Task: estimate the r²SCAN+rVV10 result for the Vac_Hf⁰ defect in rhombohedral SrHfSb₂ (R3̄m, #166) (28 atoms per supercell).
Answer: density of states within about 0.4 eV of the Fermi level 0.384 states/eV per atom

Q: What does DFT-PBEsol give for Sn substituting for Co in Co (Fm-3m) (1 in 27)?
A: The density of states within about 0.4 eV of the Fermi level is 1.118 states/eV per atom, the spin polarisation near the Fermi level is -58.76 % and the largest spin moment on one atom is 1.622 μB.

Task: estimate the optB88-vdW result for hexagonal ZnAg₃ (P6₃/mmc, #194).
Answer: density of states within about 0.4 eV of the Fermi level 0.275 states/eV per atom

Q: What does DFT-PBEsol give for the Vac_Sn⁰ defect in rocksalt tin arsenide (32 atoms per supercell)?
A: The density of states within about 0.4 eV of the Fermi level is 0.405 states/eV per atom.

Task: estimate the RPBE result for tetragonal Ca₂Pb₃Sn₃ (P4̄m2, #115).
Answer: density of states within about 0.4 eV of the Fermi level 0.461 states/eV per atom

Q: What does revPBE give for rhombohedral MgY₂ (R32, #155)?
A: The density of states within about 0.4 eV of the Fermi level is 1.297 states/eV per atom.

Task: estimate the DFT (r2SCAN) result for rhombohedral LaYB₆C₆ (R3m, #160).
Answer: density of states within about 0.4 eV of the Fermi level 0.166 states/eV per atom

Q: What does rev-vdW-DF2 give for the As_S defect (site 2 of 3) in trigonal ordered SnS₀.₇₅SeTe₀.₂₅ (P3m1, #156) (x_As = 16.7%) (remark: doubtful: this method may have relaxed the cell to another structure than the given one)?
A: The density of states within about 0.4 eV of the Fermi level is 0.277 states/eV per atom.

Task: estimate the GFN1-xTB (tight binding) result for a neutral Se vacancy (next to 3 Nb) in NbWSe4 (P-6m2) (24-atom cell).
Answer: density of states within about 0.4 eV of the Fermi level 0.472 states/eV per atom

Task: estimate the DFT (r2SCAN) result for BaSrNb2O6 (P4/mmm).
Answer: density of states within about 0.4 eV of the Fermi level 0.255 states/eV per atom

Task: estimate the rVV10 result for the Cl_Se defect (site 1 of 2) in monoclinic ordered SnS₀.₇₅Se₀.₅Te₀.₇₅ (Pm, #6) (substituted fraction x = 1/4).
Answer: density of states within about 0.4 eV of the Fermi level 0.296 states/eV per atom

Q: What does r²SCAN+rVV10 give for IrO2 (P42/mnm) (under +0.75% of biaxial strain in the (001) plane)?
A: The density of states within about 0.4 eV of the Fermi level is 0.474 states/eV per atom.

Q: What does DFT (r2SCAN) give for hexagonal tungsten carbide (P6̄m2, #187)?
A: The density of states within about 0.4 eV of the Fermi level is 0.140 states/eV per atom.

Q: What does DFT (r2SCAN) give for Zr3CN2 (P-1)?
A: The density of states within about 0.4 eV of the Fermi level is 0.271 states/eV per atom.

Task: estimate the vdW-DF-cx result for tetragonal FeCu (P4/mmm, #123).
Answer: density of states within about 0.4 eV of the Fermi level 0.847 states/eV per atom, spin polarisation near the Fermi level -54.02 % and largest spin moment on one atom 2.492 μB
As measured, Fe0.5Cu0.5 (alloy, Fm-3m) has an ordered moment of 2.35 μB (for Fe, low-temperature saturation magnetization).

Q: What does DFT-PBEsol give for tetragonal ordered Zr₀.₂Ti₀.₈N (I4/m, #87)?
A: The density of states within about 0.4 eV of the Fermi level is 0.418 states/eV per atom.

Task: estimate the DFT-PBEsol result for Nb (I4/mmm) (under +1.5% of biaxial strain in the (001) plane) (remark: doubtful).
Answer: density of states within about 0.4 eV of the Fermi level 1.343 states/eV per atom

Q: What does DFT-PBE give for trigonal TaWN₂ (P3m1, #156) (+0.8% biaxial strain in the (0001) plane)?
A: The density of states within about 0.4 eV of the Fermi level is 0.592 states/eV per atom.

Task: estimate the DFT (r2SCAN) result for hexagonal WN (tungsten mononitride) (P6₃mc, #186).
Answer: density of states within about 0.4 eV of the Fermi level 0.649 states/eV per atom

Task: estimate the DFT-PBEsol result for Zr substituting for W (site 3 of 4) in W4MoN5 (Amm2) (25% Zr).
Answer: density of states within about 0.4 eV of the Fermi level 0.405 states/eV per atom

Q: What does DFT-PBE give for the Sb_Hg defect in trigonal Pt₂HgSe₃ (P3̄m1, #164) (x_Sb = 16.7%)?
A: The density of states within about 0.4 eV of the Fermi level is 0.208 states/eV per atom.

Task: estimate the DFT-PBE result for a neutral Ta-on-W antisite in TaWSi4 (Cmmm) (36-atom cell).
Answer: density of states within about 0.4 eV of the Fermi level 0.240 states/eV per atom

Q: What does DFT-PBE give for C substituting for N (site 2 of 6) in HfZrN2 (Pm) (8.33% C)?
A: The density of states within about 0.4 eV of the Fermi level is 0.297 states/eV per atom.

Q: What does DFT-PBEsol give for cubic Mn₂Co₂₁B₆ (Fm3̄m, #225)?
A: The density of states within about 0.4 eV of the Fermi level is 1.138 states/eV per atom, the spin polarisation near the Fermi level is -31.22 % and the largest spin moment on one atom is 2.447 μB.